compound, symmetry, system, functional, remark, result, expt.
Fe3Pt2Pd3, P-4m2, on the lattice of Fe3Pt2Ni3, DFT (PBE), -, nearest-neighbor distance averaged over all atoms 2.594 angstrom; mean Pd-site bond distance (CN = 12) 2.619 angstrom, -
KScZr2O6, Pmm2, -, DFT (PBE), doubtful, orientationally averaged effective hole mass (harmonic average) 2.362 m₀, -
Ga4TeSe2S, P3m1, -, r2SCAN+D3(BJ), without LO-TO splitting, highest optical phonon frequency at Γ 320 1/cm, -
TiO2, P3221, +2.4% biaxial strain in the (0001) plane, Buckingham (force field), -, volume 21.6 Å³/atom, unstrained TiO2 (P42/mnm): volume = 10.39 Å³/atom (diffraction)